Compound; Space group; Case; expt.; Method; Remark; Result
rock-salt ScS; Fm-3m; -; -; DFT-PBEsol; -; "density of states N(E) averaged over approximately EF ± 0.2 eV 0.507 states/eV per atom; mean Fermi velocity ⟨vF⟩ 7.516 10⁵ m/s"
TiTaNb2N4; P3m1; +1.5% biaxial strain in the (0001) plane; -; DFT-PBEsol; -; "density of states N(E) averaged over approximately EF ± 0.2 eV 0.294 states/eV per atom; E_strain 10.31 meV/atom; mean in-plane stress σ∥ (positive = tensile) 10.54 GPa"
FeCrSi2; P21; +3% uniaxial deformation along [100]; -; DFT-PBEsol; -; "density of states N(E) averaged over approximately EF ± 0.2 eV 0.957 states/eV per atom; near-EF spin polarization 1.38 %; largest on-site spin moment 0.081 Bohr magnetons; E_strain 8.164 meV/atom; uniaxial stress (tension positive) 7.224 GPa"
Zr2NiZnGe2; Immm; (010) plane strained biaxially by -0.8%; -; DFT-PBE; -; "density of states N(E) averaged over approximately EF ± 0.2 eV 0.419 states/eV per atom; E_strain 1.764 meV/atom; mean in-plane stress σ∥ (positive = tensile) -1.977 GPa"
Au5Sn; R32; (0001) plane strained biaxially by -1.5%; -; DFT-PBE; -; "density of states N(E) averaged over approximately EF ± 0.2 eV 0.260 states/eV per atom; E_strain 4.434 meV/atom; mean in-plane stress σ∥ (positive = tensile) -2.638 GPa"
CsCl-type ScAl; -; -; -; DFT (LDA); -; "density of states N(E) averaged over approximately EF ± 0.2 eV 0.393 states/eV per atom; mean Fermi velocity ⟨vF⟩ 4.373 10⁵ m/s"
ordered Ta0.5Nb0.5Al3; Cmmm; (010) biaxial strain, ε∥ = -2.25%, ε⊥ = 0; -; DFT-PBE; -; density of states N(E) averaged over approximately EF ± 0.2 eV 0.130 states/eV per atom
HoBi; Fm-3m; -; ordered moment = 10.3 μB (for Ho, give or take 0.6, at a low temperature, by neutron diffraction, on a single crystal); DFT (LDA); not the ground state; "density of states N(E) averaged over approximately EF ± 0.2 eV 7.162 states/eV per atom; mean Fermi velocity ⟨vF⟩ 0.276 10⁵ m/s; near-EF spin polarization -97.86 %; largest on-site spin moment 3.836 Bohr magnetons"
Nb3W2Mo2; Fmm2; +1.5% biaxial strain in the (001) plane; -; DFT (LDA); -; density of states N(E) averaged over approximately EF ± 0.2 eV 0.663 states/eV per atom
AuPb4; Ccce; under +5.4% shear between [100] and [001]; -; DFT-PBEsol; -; "density of states N(E) averaged over approximately EF ± 0.2 eV 0.493 states/eV per atom; τ 0.882 GPa"
GePb5C2; R3m; -; -; LAK; -; density of states N(E) averaged over approximately EF ± 0.2 eV 0.279 states/eV per atom
YScFe4; F-43m; -; -; PBE+rVV10L; -; "density of states N(E) averaged over approximately EF ± 0.2 eV 0.822 states/eV per atom; near-EF spin polarization 11.50 %; largest on-site spin moment 1.651 Bohr magnetons"
TiWAl2Ru2; Imm2; -; -; DFT-r2SCAN; -; density of states N(E) averaged over approximately EF ± 0.2 eV 1.126 states/eV per atom
Nb3Mo3PtAl; R3; +2% uniaxial deformation along [0001]; -; DFT-PBE; -; "density of states N(E) averaged over approximately EF ± 0.2 eV 1.274 states/eV per atom; E_strain 3.714 meV/atom; uniaxial stress (tension positive) 3.564 GPa"
NbWS3Te; P3m1; (0001) biaxial strain, ε∥ = +1.6%, ε⊥ = 0; -; rev-vdW-DF2; -; density of states N(E) averaged over approximately EF ± 0.2 eV 0.482 states/eV per atom
WReO6; -; 2D sheet; -; DFT-r2SCAN; doubtful; density of states N(E) averaged over approximately EF ± 0.2 eV 0.204 states/eV per atom